DFT results

When L12 Pt3Sn (space group Pm-3m) is calculated with r²SCAN, the a-axis lattice constant is 4.030 Å, the ρ is 17.87 g/cm³ and the mean nearest-neighbor separation is 2.849 Å. Experimentally, it has a = 4.01 Å (L1_2, 298 K).
We ran LDA on rhombohedral C (space group R-3m, no. 166) (-0.5% uniaxial strain along [11-20]) and found that its calculated band gap is 0.0 eV. As measured, unstrained C (diamond) has a band gap of 5.47 eV (near room temperature).
We ran HSE on cinnabar HgTe (+2.25% biaxial strain in the (0001) plane) and found that its calculated minimum direct band gap is 0.835 eV. Experimentally, unstrained HgTe (F-43m) has a band gap of 0 eV (a semimetal, at an unstated temperature).
When a freestanding sheet of PtSTe is calculated with LDA, the electronic DOS in a window of about ±0.2 eV centered on the Fermi energy is 1.157 states/eV per atom.
We ran LDA on InScO3 (space group R32) and found that its CBM effective mass is 0.35 m_0.
When rhombohedral BaTiO3 (space group R3m) is calculated with GGA-PBEsol, the ρ is 6.051 g/cm³, the mean nearest-neighbor separation is 2.058 Å, the a-axis lattice constant is 5.649 Å, the lattice parameter c is 6.946 Å and the closest interatomic contact involving titanium is 1.881 Å. In the lab, it shows a = 5.655, c = 6.955 Å (diffraction). In the lab, BaTiO3 (P4mm) shows a density of 6 g/cm³ (300 K).
We ran r²SCAN on orthorhombic SnWO5 (space group Pmn2_1, no. 31) (-1.5% biaxial strain in the (010) plane) and found that its longest center-to-vertex distance in the Sn coordination polyhedron is 2.034 Å and its lattice strain perpendicular to the (010) planes is 0.567 %.
When monoclinic Pb3Se2Te (space group C2/m, no. 12) is calculated with HSE06@PBE, the calculated minimum direct band gap is 0.510 eV.
We ran LDA on trigonal Cd2SbBr (space group P3m1, no. 156) and found that its mean atomic volume is 33 Å3/atom.
We ran GGA-PBE on RuCo (space group P3m1) and found that its net spin moment is 0.6 Bohr magnetons per atom.
When trigonal SrGaGeH (space group P3m1, no. 156) is calculated with PET-OMat-S (machine-learned potential) (remark: without LO-TO splitting), the highest optical phonon frequency at Γ is 1121 cm⁻¹.
When trigonal ordered GaAs0.5Sb0.5 (space group P3m1, no. 156) is calculated with PET-OMat-S+D3(BJ) (machine-learned potential), the C44 is 28.68 GPa, the Poisson's ratio (Hill) is 0.265, the empirically predicted hardness HV is 4.731 GPa, the longitudinal acoustic velocity (polycrystalline average) is 4.263 km/s, the polycrystalline transverse sound velocity is 2.410 km/s and the Debye temperature (elastic) is 269.8 K.